crystal & symmetry & case & theory & remark & result & experimental value \\
\hline
Ta3Sb & Pm-3n & - & r2SCAN & - & V/N 18.3 Å³ per atom & volume = 18.24 Å³/atom (diffraction) \\
(12$\bar{1}$)-oriented triclinic ScNiPd$_4$Pt$_8$ surface & P$\bar{1}$, no. 2 & - & r2SCAN & on (12−1), O next to Sc, H to Pt and Sc & r2SCAN activation energy for dissociation of adsorbed H$_2$O 0.35 eV; r²SCAN transition state energy for dissociative chemisorption of H$_2$O -0.69 eV & - \\
tetragonal Ti$_3$S & P4/nmm, no. 129 & - & PBEsol & - & formation energy per atom -0.71 eV atom⁻¹ & - \\
monoclinic KThPa$_2$O$_3$N$_3$ & C2/m, no. 12 & - & HSE06 & - & calculated smallest direct gap 2.95 eV & - \\
Sc6TeO12 & R-3 & neutral O vacancy & r2SCAN & - & net magnetic moment of the vacancy supercell relative to the pristine supercell 0.00 Bohr magnetons & - \\
tetragonal Cu$_2$AuSbSe$_4$ & I$\bar{4}$2m, no. 121 & - & a learned potential, on slabs that it relaxed and DFT didn't & - & weighted surface energy ⟨γ⟩ from the Wulff construction (slabs optimised with an ML potential, not with DFT) 0.36 J/m2; fractional contribution of the dominant facet family to the Wulff surface area, using MLFF-relaxed rather than DFT-relaxed slabs 78 %; equilibrium morphology flatness from MLFF-optimised slabs without DFT re-optimisation 1; Wulff shape elongation (MLIP-relaxed slabs, no DFT relaxation) 1.02; sphericity Ψ of the Wulff construction from slabs optimized with a machine-learned interatomic potential and not with DFT 0.90 & - \\
ZrMoO4 & I41/amd & - & r²SCAN+U & - & V/N 10.5 Å³ per atom & - \\
Zn23Be2S24 & P1 & - & r2SCAN & - & formation energy per atom -0.94 eV atom⁻¹ & - \\